Within B3LYP, ScSI (Pmmn) (on the r2SCAN+rVV10 structure) (remark: it relaxed far from the starting structure) is found to have a calculated band gap of 2.99 eV.
In the lab, O2U (Fm-3m) shows a band gap of 2.0 eV (fluorite). O2U (No. 225) was studied in DFT (PBEsol), where its calculated band gap equals 0.00 eV.
Measurements on CaO (Fm-3m) find a band gap of 7.0 eV (NaCl type, approximate value). Within G0W0@HSE06, B1 CaO (r2SCAN-optimized structure) is found to have a calculated band gap of 6.88 eV.
tetragonal KN3 (No. 140) was studied in PBE+D3, where its calculated band gap equals 4.21 eV.
Within HSEsol, BiCdClO2 (No. 11) is found to have a calculated band gap of 4.10 eV.
In experiments on PbSe (Fm-3m), the band gap is 0.27 eV (cubic, 300 K). rock-salt PbSe (No. 225) (based on the r²SCAN-rVV10 crystal structure) was studied in CAM-B3LYP, where its calculated band gap equals 2.94 eV.
Within DFT (r2SCAN), KIn(TeO3)2 (Pnma) is found to have a calculated band gap of 3.34 eV.
zircon-type HoO4P was studied in B3LYP (remark: 4f levels left out), where its calculated band gap equals 8.20 eV.